[PBE+D3] kesterite Cu2ZnGeS4 (I-4): calculated direct band gap = 0.64 eV [observed: band gap 2.11 eV (10 K, optical transmission)]
[PBE0] orthorhombic PdSe2: calculated direct band gap = 2.66 eV
[r2SCAN-L] ZrSeS (#156): calculated direct band gap = 1.47 eV
[r2SCANh] rhombohedral TiF3 (R-3c): calculated direct band gap = 1.93 eV
[HSE] CsGdCdSe3 (#63), lattice parameters and atomic positions from r2SCAN+rVV10: calculated direct band gap = 3.11 eV [observed: band gap 2.54 eV (single crystal, (001) face)]
[G₀W₀@r2SCAN+U] Cr2O3 (R-3c), on the r2SCAN+U structure: calculated direct band gap = 3.94 eV [observed: Cr2O3 (corundum, R-3c): smallest direct gap 3.2 eV (film, 300 K, UV-Vis-IR absorption)]
[DD-r2SCANH with spin-orbit coupling] cubic InP (#216), lattice parameters and atomic positions from r2SCAN+rVV10: calculated direct band gap = 1.53 eV [observed: band gap 1.34 eV (zincblende, 300 K, direct)]
[CAM-B3LYP] rock-salt AgBr (Fm-3m), on the r2SCAN structure: calculated direct band gap = 6.56 eV [observed: AgBr (phase not stated): smallest direct gap 4.44 eV (4.2 K, exciton peak plus binding energy, optical absorption)]
[vdW-DF2] Na6Si3OS8 (P21/c): calculated direct band gap = 3.14 eV
[HISS] K4Ge(P2S6)2 (#15), lattice parameters and atomic positions from r2SCAN+rVV10: calculated direct band gap = 3.68 eV
[B3LYP] Cs2PdSe8 (I41/acd): calculated direct band gap = 2.53 eV
[mTASK] ThOTe (#129), r2SCAN-optimized structure (remark: it relaxed far from the starting structure): calculated direct band gap = 1.59 eV [observed: optical gap 1.45 eV (at an unstated temperature, by optical absorption, on a single crystal)]
[revPBE+D3] β-HfB2O5: calculated direct band gap = 4.66 eV
[B3LYP] orthorhombic LiGaSe2: calculated direct band gap = 3.25 eV [observed: band gap 3.57 eV]
[G₀W₀@HSE06] CoTiO3 (R-3), on the r2SCAN+U structure: calculated direct band gap = 3.97 eV
[PBE+U] Pb2VO2(SeO3)2Cl (#4): calculated direct band gap = 1.77 eV
[r2SCAN0] tetragonal LiYF4: calculated direct band gap = 11.67 eV [observed: band gap 10.3 eV (scheelite, single crystal)]
[mTASK] SbTeI (#12), lattice parameters and atomic positions from r2SCAN+rVV10: calculated direct band gap = 1.77 eV
[r2SCAN+D3] Ba4B11O20F (Cmc21): calculated direct band gap = 5.66 eV
[PBE0] spinel NiCr2O4 (#227): calculated direct band gap = 4.41 eV [observed: optical gap 1.8 eV (spinel, ceramic, 298 K, UV-Vis absorption)]
[PBE0] Sr3Cu2Sc2O5S2 (#139), r2SCAN-optimized structure: calculated direct band gap = 3.80 eV [observed: optical gap 3.1 eV (polycrystal, direct, bulk sample)]
[HSE06+D3] SrBi2Nb2O9 (Cmc21): calculated direct band gap = 3.64 eV [observed: band gap 3.43 eV (powder, UV-visible absorption edge)]
[PBE0] Cr2(SO4)3 (#148): calculated direct band gap = 5.65 eV
[HSE] NiPS3 (#12), lattice parameters and atomic positions from r2SCAN+rVV10: calculated direct band gap = 3.01 eV [observed: band gap 1.6 eV (monoclinic, approximate)]